First-principles data

* BaCoP2O7 (P-1): PBE+U magnetic moment per atom 0.27 μB/atom
* orthorhombic Nb3C2 (Pnma): LDA calculated VBM–CBM gap 0.00 eV
* ZrMoTe4 (P-6m2): LDA calculated VBM–CBM gap 0.00 eV
* Al2AsSb (P3m1): MACE-MPA-0 (machine-learned potential) formation energy -0.29 eV per atom
* cubic argentous oxide (Pn-3m): LDA elastic stiffness coefficient c11 104.2 GPa, elastic stiffness coefficient c12 103.4 GPa, elastic stiffness coefficient c44 -4.65 GPa
* berlinite-type gallium orthophosphate, (0001) biaxial strain, ε = -1.2%: HSE06@PBE calculated VBM–CBM gap 6.35 eV [lab value: unstrained GaPO4 (P3121): band gap 7.1 eV]
* HfS3 (P21/m): HSE06@PBE calculated VBM–CBM gap 2.05 eV [lab value: optical gap 2.8 eV (ZrSe3 type, optical absorption)]
* trigonal ordered MgSn0.75Si0.25P2 (P3m1): PET-OMat-S (machine-learned potential) formation energy -0.26 eV per atom
* tetragonal GaIn2Sb3 (I-4m2): GGA-PBEsol lowest optical phonon frequency at Γ (imaginary shown as negative) 33.47 cm-1
* orthorhombic Mo5Ta3 (Pmmm), (010) biaxial strain, ε_∥ = +3%, ε_⊥ = 0: r²SCAN average DOS within approximately ±0.2 eV of the Fermi level 0.596 states/eV per atom, strain energy E_s 45.88 meV per atom, average in-plane normal stress (+ tensile, − compressive) 14.19 GPa
* FeCo2Pd (P4mm): LDA average DOS within approximately ±0.2 eV of the Fermi level 0.903 states/eV per atom, Fermi velocity averaged over the Fermi surface 3.248 10⁵ m/s, spin polarization near the Fermi level -60.38 %, maximum local spin moment 2.693 μB
* cubic barium monoselenide (Fm-3m), lattice fixed to that of BaS: GW (G0W0 from PBE) calculated minimum direct band gap 3.122 eV [lab value: unstrained BaSe (NaCl structure, Fm-3m): smallest direct gap 3.66 eV (2 K, at X)]
* trigonal ordered GaTe0.25Se0.5S0.25 (P3m1), (0001) biaxial strain, ε = -2.4%: HSE06@PBE calculated VBM–CBM gap 1.05 eV
* cubic nickel monoxide (Fm-3m), (110) biaxial strain, ε = -3%: GGA-PBE average DOS within approximately ±0.2 eV of the Fermi level 0.599 states/eV per atom, Fermi velocity averaged over the Fermi surface 3.126 10⁵ m/s, spin polarization near the Fermi level 0.83 %, maximum local spin moment 1.391 μB, strain energy E_s 12.14 meV per atom, average in-plane normal stress (+ tensile, − compressive) -7.019 GPa [lab value: NiO (Fm-3m): ordered moment 1.94 μB (for Ni, at 2 K, by neutron diffraction, on a powder)]
* gupeiite (triiron silicide): GGA-PBEsol average DOS within approximately ±0.2 eV of the Fermi level 0.837 states/eV per atom, Fermi velocity averaged over the Fermi surface 2.203 10⁵ m/s, spin polarization near the Fermi level 5.39 %, maximum local spin moment 2.446 μB [lab value: ordered moment 1.2 μB (for Fe)]
* monoclinic ordered W0.75Mo0.25SeTe (Cm): MACE-MPA-0+D3(BJ) (machine-learned potential) lowest optical phonon frequency at Γ (imaginary shown as negative) 20.67 cm-1
* tetragonal ordered ZnS0.5Se0.5 (P-4m2): Stillinger-Weber (force field) total-energy difference E − E_P63mc -1.91 meV per atom
* γ-cuprous chloride: GGA-PBE average volume per atom 20.1 Å3/atom [lab value: volume 19.90 Å³/atom (diffraction)]
* tetragonal FeLaSi (P4/nmm), +0.5% [110] uniaxial strain: GGA-PBE average DOS within approximately ±0.2 eV of the Fermi level 0.942 states/eV per atom, strain energy E_s 0.219 meV per atom, uniaxial stress (+ tensile, − compressive) 0.835 GPa
* rhombohedral InB4P5 (R3m): rev-vdW-DF2 formation energy -0.22 eV per atom
* trigonal MoSTe (P-3m1): GGA-PBE (remark: doubtful: it includes the strain energy of another functional's geometry) formation energy -0.47 eV per atom
* Mn3S4 (Fd-3m), +1.2% biaxial strain in the (111) plane: GGA-PBE average DOS within approximately ±0.4 eV of the Fermi level 0.609 states/eV per atom, spin polarization near the Fermi level 58.06 %, maximum local spin moment 3.713 μB
* monoclinic ordered PtSi0.25Ge0.75 (Pm): PET-OMat-S (machine-learned potential) (remark: without LO-TO splitting) highest phonon wavenumber at q = 0 (without LO–TO splitting) 357 cm-1
* triclinic ordered InAl0.5Ga0.5Te3 (P1): GGA-PBE hole effective mass m_h* harmonically averaged over directions 0.318 m₀
* orthorhombic vanadium(IV) oxide (Pnma): GGA-PBEsol maximum distance from V to its first-shell neighbors 1.940 angstrom
* cubic titanium orthosilicate (F-43m), (001) biaxial strain, ε = -0.75%: GGA-PBE strain energy E_s 0.697 meV per atom, average in-plane normal stress (+ tensile, − compressive) -0.636 GPa
* CrVO4 (Cmmm): GGA-PBEsol cell parameter a 6.292 angstrom, lattice parameter b 6.354 angstrom, c-axis lattice parameter 2.847 angstrom, mass per unit volume 4.871 g/cm³, mean nearest-neighbor separation 1.896 angstrom
* hexagonal SnIn (P63/mmc): GGA-PBE formation energy 0.10 eV per atom
* tetragonal ordered CdS0.5Se0.5 (P4/mmm): revPBE (remark: doubtful) average DOS within approximately ±0.2 eV of the Fermi level 0.081 states/eV per atom
* rhombohedral BSbGaAl2As5 (R3m): GGA-PBEsol mass per unit volume 4.666 g/cm³, mean nearest-neighbor separation 2.367 angstrom, cell parameter a 3.833 angstrom, c-axis lattice parameter 52.95 angstrom, ⟨d_NN⟩ (Sb site, 4-fold coordination) 2.817 angstrom
* rhombohedral ordered Sn2.5Ge0.5C2 (R3m): PET-MAD-S 1.6 (machine-learned potential) (remark: doubtful: it relaxed to a cell whose proportions differ from the given one's by over 8%; without LO-TO splitting) highest phonon wavenumber at q = 0 (without LO–TO splitting) 627 cm-1
* hcp magnesium metal, at 2 GPa: MEAM (force field) average volume per atom 22.1 Å3/atom [lab value: Mg (P63/mmc) at ambient pressure: volume 23.24 Å³/atom (diffraction)]